Calculated properties

Experimentally, ThSb2 (P4/nmm) has a volume of 28.97 Å³/atom (diffraction). DFT (PBEsol) gives the thorium antimonide ThSb2 (P4/nmm) a V/N of 29 Å³ per atom.
In experiments on MgZn2 (MgZn2 type (C14), P63/mmc), the formation enthalpy is -32.7 kJ/mol, or -0.113 eV/atom (298 K). DFT (PBE) gives cubic Laves phase MgZn2 a ΔH_f of -0.1 eV/atom.
rev-vdW-DF2 predicts that PbSi3C3Sn (P3m1) (-3% uniaxial strain along [11-20]) (remark: doubtful: the cells may differ in a second way, such as a distortion that only some of them made, so their differences needn't come from the stated change) has a DOS near E_F (about ±0.4 eV) of 0.193 states/eV per atom and an E_strain of 6.086 meV/atom.
SevenNet-0 (machine-learned potential) gives the tin sulfide SnS2 (I-42d) (-1.2% biaxial strain in the (001) plane) a V/N of 30 Å³ per atom.
MACE-MPA-0+D3(BJ) (machine-learned potential) predicts that Al6P3As2Sb (Cm) has a ΔH_f of -0.4 eV/atom.
Measurements on SnO (P4/nmm) find a = 3.802, c = 4.836 Å (litharge type (B10), 299 K) and a density of 6.45 g/cm³ (tP4). PBE+D3(BJ) gives α-SnO an a of 3.838 Å, a unit-cell parameter c of 4.748 Å, a density ρ of 6.396 g cm⁻³, an average nearest-neighbour interatomic distance of 2.243 Å, a shortest O–X distance (X in the first shell) of 2.243 Å and a first-shell O bond distance (max.) of 2.243 Å.
revTPSS predicts that MoWTe4 (P-6m2) (remark: doubtful) has a direction-averaged hole mass m_h (harmonic mean) of 0.531 mₑ.
In the lab, unstrained GaSb (zinc blende, F-43m) shows a highest zone-centre phonon of 225.6 cm⁻¹ (Raman scattering). SevenNet-0 (machine-learned potential) predicts that wurtzite GaSb (P63mc) (-1.5% uniaxial strain along [11-20]) (remark: without LO-TO splitting) has a highest phonon wavenumber at q = 0 (without LO–TO splitting) of 184 cm-1.
DFT-LDA gives the lithium iron sulfide LiFeS2 (P-3m1) (+1.8% shear strain between [0001] and [1-100]) an average nearest-neighbour interatomic distance of 2.306 Å, a shortest Fe–X distance (X in the first shell) of 2.244 Å and a first-shell Fe bond distance (max.) of 2.253 Å.
Experiment gives unstrained YB2 (P6/mmm) a band gap of 0 eV (metallic, no gap). DFT (PBE) gives AlB2-type YB2 (+0.75% uniaxial strain along [1-100]) a theoretical band gap of 0.0 eV.
r2SCAN meta-GGA gives HfZrN2 (C2/m) (C2/m order) a DOS near E_F (about ±0.4 eV) of 0.301 states/eV per atom and an energy relative to the C2 ordering of -0.007 meV/atom.
DFT (PBE) gives ordered Mg0.5Cd0.25Zn0.25O (C2/m) (+2% biaxial strain in the (100) plane) a theoretical lowest direct band-gap energy E_dir of 1.272 eV.
PBE+D3(BJ) gives InAlAsBi (Pmm2) a lowest ω_opt(Γ) (< 0 if imaginary) of 45.81 cm-1.
rVV10 predicts that WMoO6 (P21/m) has a ΔH_f of -2.2 eV/atom.
r2SCAN meta-GGA predicts that ordered CdSe0.5Te0.5 (R-3m) has an a of 4.153 Å, a unit-cell parameter c of 20.54 Å, a density ρ of 7.004 g cm⁻³, an average nearest-neighbour interatomic distance of 2.915 Å, a shortest Se–X distance (X in the first shell) of 2.882 Å and a first-shell Se bond distance (max.) of 2.882 Å.
When NaF (Fm-3m) at ambient pressure is measured, the volume is 12.44 Å³/atom (303 K, diffraction). r2SCAN meta-GGA predicts that villiaumite (NaF) (at 9 GPa) has a V/N of 11 Å³ per atom.
DFT-LDA gives ordered Hf0.5Zr0.25Ti0.25O2 (P-4m2) (+1.6% biaxial strain in the (001) plane) (remark: without LO-TO splitting) a highest phonon wavenumber at q = 0 (without LO–TO splitting) of 668 cm-1.
r2SCAN meta-GGA predicts that the tungsten selenide WSe3 (Cmcm) (remark: doubtful: it includes the strain energy of another functional's geometry) has a ΔH_f of 0.2 eV/atom.
Experimentally, CsF (Fm-3m) has a volume of 27.11 Å³/atom (diffraction). optB86b-vdW gives rock-salt CsF (Fm-3m) a V/N of 27 Å³ per atom.
DFT (PBE) gives the barium niobium bismuth oxide BaNb2Bi2O11 (R-3m) a V/N of 18 Å³ per atom.
DFT (PBE) gives the scandium gallium nitride Sc5GaN6 (C2/m) (+4.5% shear strain between [001] and [010]) a theoretical band gap of 0.3 eV.
PBE+D3(BJ) predicts that Cd2SSe (P3m1) (-1.2% biaxial strain in the (0001) plane) has a theoretical lowest direct band-gap energy E_dir of 0.697 eV.
mBJ gives Zn2GaIn3O8 (Cm) a direction-averaged hole mass m_h (harmonic mean) of 1.617 mₑ.
DFT (PBE) predicts that the barium strontium oxide Ba2SrO3 (P-3m1) (at 1 GPa) has a static dielectric constant κ of 39.
HSEsol predicts that the potassium rubidium copper oxide KRbCu2O3 (R-3m) (on the lattice of KRbSn2O3) has a theoretical band gap of 0.0 eV.
PBE+D3(BJ) predicts that Pt3S2Se4 (P-3m1) (-0.75% uniaxial strain along [11-20]) has a V/N of 19 Å³ per atom.
DFT (PBEsol) predicts that AuIn2Sn2 intermetallic (Aea2) (+3% biaxial strain in the (001) plane) has a first-shell In bond distance (max.) of 3.549 Å and an ε_⊥ (normal to the (001) plane) of -5.135 %.
TPSS gives NbW5IrPt (Pmm2) (remark: doubtful: it includes the strain energy of another functional's geometry) a ΔH_f of 0.0 eV/atom.
revTPSS gives the niobium carbide Nb2C (P-3m1) a DOS near E_F (about ±0.2 eV) of 0.443 states/eV per atom.
MACE-MPA-0+D3(BJ) (machine-learned potential) gives Ga3ScO6 (Cm) a V/N of 11 Å³ per atom.
r2SCAN meta-GGA gives IrCu intermetallic (R-3m) (remark: doubtful: it includes the strain energy of another functional's geometry) a ΔH_f of 0.1 eV/atom.
DFT (PBE) predicts that TiHfCN (R3m) has a DOS near E_F (about ±0.2 eV) of 0.296 states/eV per atom and an avg. Fermi velocity v_F of 6.661 10⁵ m/s.